Computed values

Crystal, Symmetry, Case, Theory, Remark, Result, measured
Hf3MoGa2, P2/m, -, r2SCAN+SOC, -, V/N 18.1 Å³ per atom, -
K3Ga3S3Te2Se, P31m, in the unit cell of Tl3Ga3S3Te2Se, HSEsol+SOC, "doubtful: a control may not isolate what it is meant to, or may not be quite as described", computed minimum direct band gap 0.748 eV, -
Hf2IrNi3, R-3m, -, LDA (VWN), -, N(E) within ~0.2 eV of E_F 0.789 states/eV per atom, -
BaPdSnSi2, I4mm, +4.5% [001]/[110] shear strain, MACE-MPA-0 (machine-learned potential), -, lowest zone-centre optic mode frequency (negative when imaginary) 79.79 cm^-1, -
RhPdCu6, P4/mmm, -, LDA, doubtful: it includes the strain energy of another functional's geometry, ΔH_f 0.00 eV/atom, -
Sn3GeSi6, R3m, +1.12% [0001]/[11-20] shear strain, r2SCAN+D3(BJ)-ATM, -, strain energy per atom 0.416 meV/atom; shearing stress 0.488 GPa, -
RbCdIrIBr3Cl2, P1, -, PET-MAD-S 1.6 (machine-learned potential), -, K_0 16 GPa, -
SnPbGe2Te6, P312, +1% biaxial strain in the (0001) plane, r2SCAN+rVV10, -, ε_zz (z normal to the (0001) plane) -0.337 %, -
Mg3Ga2O6, R3m, -, r2SCAN+rVV10, -, m_h* (harmonic average over directions) 2.587 mₑ, -
MgCd3Hg2Te6, P3m1, uniaxially strained by +2.4% along [1-100], MACE-MPA-0 (machine-learned potential), -, V/N 36.9 Å³ per atom, -
Mg2Si, Fm-3m, -, PET-MAD-S 1.6 (machine-learned potential), -, V/N 21.1 Å³ per atom, volume = 21.34 Å³/atom (diffraction)
Au, Fm-3m, uniaxially strained by +0.75% along [111], EAM (force field), -, "strain energy per atom 0.365 meV/atom; σ (uniaxial, tension positive) 0.920 GPa", -
GdVO4, P4/nbm, "-3% uniaxial strain along [110], other dimensions held", HSE06, -, lowest zone-centre optic mode frequency (negative when imaginary) 107.6 cm^-1, -
LuNiAs, P63/mmc, -, SevenNet-0 (machine-learned potential), -, K_0 120 GPa, -
Mg2SiO4, P-3m1, "[11-20] axis strained by +3.6%, remaining dimensions unchanged", rigid-ion Morse (force field), -, "strain energy per atom 5.866 meV/atom; σ (uniaxial, tension positive) 4.511 GPa", -
SrPbP, P4/nmm, external pressure of 1.5 GPa, N12, -, N(E) within ~0.2 eV of E_F 0.248 states/eV per atom, -
SrCaRh4Sn4, Cmmm, -, PBEsol+DMFT, -, maximum dynamically screened moment of a d shell in the paramagnetic state 0.036 μB; largest instantaneous d-shell magnetic moment 1.137 μB; quasi-particle mass in units of the bare band mass 1.067, -
Hf2Sn, Cmmm, biaxially strained by -1% in the (100) plane, PBEsol, -, N(E) within ~0.2 eV of E_F 0.645 states/eV per atom; strain energy per atom 1.841 meV/atom; mean biaxial stress (tension positive) -1.398 GPa, -
Pb4GeSn3, Cmm2, uniaxially strained by +3.6% along [001], LDA, -, "N(E) within ~0.2 eV of E_F 0.199 states/eV per atom; strain energy per atom 4.186 meV/atom; σ (uniaxial, tension positive) 1.031 GPa", -
Y3RhAl3Sn2, P-62m, -, HSE06, -, computed band-gap energy 0.00 eV, -
AlB4N5, Imm2, -, PET-OMat-S+D3(BJ) (machine-learned potential), -, "lowest zone-centre optic mode frequency (negative when imaginary) 286.0 cm^-1; κ_l,avg (300 K) 168.6 W m-1 K-1; isotopically pure lattice thermal conductivity κ_pure at room temperature, averaged over x, y and z 190.1 W m-1 K-1", -
Fe5Sn, P-3m1, -, r2SCAN, -, lattice parameter a 4.176 angstrom; lattice parameter c 5.230 angstrom; theoretical density 8.365 g cm⁻³; average distance from each atom to its closest neighbor 2.485 angstrom, -
NbIrIn, P-62m, -, MS2, -, N(E) within ~0.2 eV of E_F 0.406 states/eV per atom, -
HgI2, Cmc21, external pressure of 0.5 GPa, DD-PBE0, -, computed minimum direct band gap 3.560 eV, "HgI2 (tetragonal (red), P42/nmc) at ambient pressure: band gap = 2.1 eV (single crystal)"
MgCdAl4O8, F-43m, -, MACE-MPA-0 (machine-learned potential), -, V/N 10.3 Å³ per atom, -
InAlPSb, R3m, in the unit cell of InAlAsSb, r2SCAN, -, computed band-gap energy 0.00 eV, -
CsZnSbBr4Cl2, C2, -, r2SCAN, -, theoretical density 3.547 g cm⁻³; average distance from each atom to its closest neighbor 2.672 angstrom; lattice parameter a 6.753 angstrom; b 12.24 angstrom; lattice parameter c 8.072 angstrom; β angle of the conventional unit cell 94.53 degrees, -
TaTiC2, P4/mmm, -, r2SCAN, -, room-temperature resistivity 15.0 μΩ cm, -
GeSnS3Te, P3m1, -, r2SCAN+D3(BJ), -, computed band-gap energy 0.00 eV, -
Rb3BAs2, C2/c, -, MS0, -, computed band-gap energy 1.85 eV, -
LiZnN, R3m, -, r2SCAN, -, theoretical density 4.053 g cm⁻³; average distance from each atom to its closest neighbor 1.981 angstrom; lattice parameter a 2.765 angstrom; lattice parameter c 32.04 angstrom; average distance from the Zn site to its 12 nearest neighbors 2.785 angstrom, "LiZnN (antifluorite type, F-43m): density = 4.61 g/cm³"
hexagonal Na3Sb, -, external pressure of 8 GPa, GW (G0W0 from HSE06), -, computed minimum direct band gap 2.276 eV, "Na3Sb (hexagonal, P63/mmc): band gap = 1.1 eV (n-type photocathode)"